ZrPbBa$_{2}$O$_{6}$ (P4/mmm, no. 123) by MACE-MPA-0 (machine-learned potential) (remark: without LO-TO splitting) → highest optical phonon frequency at Γ 677 1/cm
Ga$_{2}$CdS$_{4}$ (Fd-3m, no. 227) by PET-OMat-S (machine-learned potential) (remark: without LO-TO splitting) → highest optical phonon frequency at Γ 371 1/cm [experimental value: Ga2CdS4 (I-4): highest zone-centre phonon 363 cm⁻¹ (single crystal, room-temperature Raman)]
Zr$_{2}$SrSnO$_{6}$ (Amm2, no. 38) by MACE-MPA-0 (machine-learned potential) (remark: without LO-TO splitting) → highest optical phonon frequency at Γ 726 1/cm
GeSe, two-dimensional crystal by DFT (LDA) (remark: without LO-TO splitting) → highest optical phonon frequency at Γ 248 1/cm
scheelite NbLaO$_{4}$ by DFT (PBE) (remark: without LO-TO splitting) → highest optical phonon frequency at Γ 783 1/cm [experimental value: NbLaO4 (C2/c): highest zone-centre phonon 803 cm⁻¹ (at room temperature, by Raman spectroscopy, on a polycrystal)]
CuAu-type NiPt, pressure: 16 GPa by SevenNet-0 (machine-learned potential) (remark: without LO-TO splitting) → highest optical phonon frequency at Γ 235 1/cm
ZrSiS (P4/nmm) by DFT (r2SCAN) (remark: without LO-TO splitting) → highest optical phonon frequency at Γ 339 1/cm [experimental value: highest zone-centre phonon 347 cm⁻¹ (tetragonal PbFCl-type, single crystal, 300 K, Raman spectroscopy)]
rock-salt CdS by DFT (PBE) (remark: without LO-TO splitting) → highest optical phonon frequency at Γ 121 1/cm [experimental value: CdS (F-43m): highest zone-centre phonon 246 cm⁻¹ (film, 4.1 nm, 100 K, in situ resonant Raman)]